Simulation summary

1. α-GeSe (Pnma): rev-vdW-DF2 V/N 23.4 Å^3/atom; vs experiment: volume = 22.57 Å³/atom (diffraction)
2. CdZnNb2O7 (C2): DFT (PBE) V/N 14.9 Å^3/atom